{"compound": "Zr2HfO6", "space_group": "C2, No. 5", "method": "DFT-PBE", "calculated smallest direct gap [eV]": 4.659}
{"compound": "L12 Nb3Si", "method": "PET-OMAD-S (machine-learned potential)", "V/N [Å3/atom]": 16, "expt.": "volume = 18.79 Å³/atom (diffraction)"}
{"compound": "Bi5SbTe9", "system": "2D slab, isotropic in-plane strain of -1%", "method": "DFT-PBEsol", "mean distance to the closest neighbouring atom [Å]": 3.047, "geometric thickness (center to center of the outermost atoms) [Å]": 7.612, "shortest bond length from Sb to its first coordination sphere [Å]": 2.949, "longest Sb–neighbour distance in the first coordination sphere [Å]": 3.174}
{"compound": "RbCsO", "space_group": "F-43m, No. 216", "system": "under biaxial strain of -0.5% in the (001) plane", "method": "DFT-PBEsol", "V/N [Å3/atom]": 27}
{"compound": "TaInLiP3", "space_group": "Ama2, No. 40", "method": "DFT-PBEsol", "V/N [Å3/atom]": 22}
{"compound": "Au4EuSi2", "space_group": "P4_2/mmc, No. 131", "method": "PBE+U", "lattice parameter along the a axis [Å]": 4.510, "unit cell dimension c [Å]": 26.86}
{"compound": "InScN2", "space_group": "R-3m, No. 166", "system": "under biaxial strain of +1% in the (10-10) plane", "method": "DFT-PBEsol", "lattice parameter along the a axis [Å]": 3.246, "unit cell dimension c [Å]": 15.72, "mass density [g/cm³]": 6.470, "mean distance to the closest neighbouring atom [Å]": 2.257, "shortest bond length from N to its first coordination sphere [Å]": 2.239, "longest N–neighbour distance in the first coordination sphere [Å]": 2.342}
{"compound": "Mg2PBr", "space_group": "P3m1, No. 156", "method": "SCAN", "V/N [Å3/atom]": 23}